First-principles data

When Au2In2Bi [P3m1, trigonal] is calculated with PBEsol, the volume per atom is 24.3 Å³/atom. We ran PBE on NiFe [P4/nmm] (started as Cmme) and found that its volume per atom is 11.3 Å³/atom. As measured, NiFe (P4/mmm) has a volume of 11.49 Å³/atom (diffraction). We ran GFN1-xTB (tight binding) on Mo2S3Se [P3m1] (-0.5% uniaxial strain along [1-100]) (remark: doubtful: it relaxed to a cell whose proportions differ from the given one's by over 8%) and found that its volume per atom is 18.4 Å³/atom. When ordered CsGeCl2.5Br0.5 [Cmmm, orthorhombic] is calculated with PET-OMAD-S (machine-learned potential), the volume per atom is 29.1 Å³/atom. We ran PBEsol on D88 Ti5Si3 and found that its volume per atom is 15.0 Å³/atom. When it is measured, the volume is 15.57 Å³/atom (diffraction). When YGaAl2N4 [Pmm2, orthorhombic] is calculated with PBEsol, the volume per atom is 10.3 Å³/atom. We ran PET-OMat-S+D3(BJ) (machine-learned potential) on ordered In0.5Ga0.5P [P3m1, trigonal] and found that its volume per atom is 22.8 Å³/atom. We ran PBE on RhCo [R-3m, rhombohedral] and found that its volume per atom is 12.7 Å³/atom.